Measurements on C7H9NO2S (P1) at ambient pressure find a volume of 10.14 Å³/atom (295 K, diffraction). We ran PET-OMAD-S+D3(BJ) (machine-learned potential) on triclinic C7H9NO2S [P1] (external pressure of 2 GPa) and found that its volume is 8.3 Å³ per atom.
We ran SevenNet-0 (machine-learned potential) on Hf6AlGa [P-6m2] and found that its E_f is -0.25 eV atom⁻¹.
We ran PET-OMat-S (machine-learned potential) on YSc2Ga2N5 [I4/mmm] (remark: without LO-TO splitting) and found that its highest Γ-point phonon frequency is 670 1/cm.
We ran PET-OMat-S (machine-learned potential) on trigonal HgCd7S6Se2 [P3m1] and found that its frequency of the lowest Γ-point optical mode (negative values denote imaginary frequencies) is 17.70 1/cm.
When Mo2Re2S5Te3 [P3m1] is calculated with mBEEF, the density of electronic states g(E) within roughly 0.4 eV on either side of the Fermi level is 0.416 states/eV per atom.
When tetragonal BaRu2GeP [I4mm] is calculated with HSE06, the elastic stiffness c33 is 76.36 GPa, the elastic stiffness c44 is 49.23 GPa, the Poisson's ratio from the Hill-averaged bulk and shear moduli is 0.199, the isotropic aggregate V_P is 4.610 km/s, the speed of sound (shear waves, polycrystal) is 2.826 km/s and the elastic Debye temperature θ_D is 341.2 K.
When PuRh3 (Pm-3m) is measured, the volume is 16.51 Å³/atom (diffraction). We ran PET-OMat-S (machine-learned potential) on cubic PuRh3 [Pm-3m] and found that its volume is 16.4 Å³ per atom.
We ran PBEsol on hexagonal CrWB4 [P6/mmm] (remark: without LO-TO splitting) and found that its highest Γ-point phonon frequency is 896 1/cm.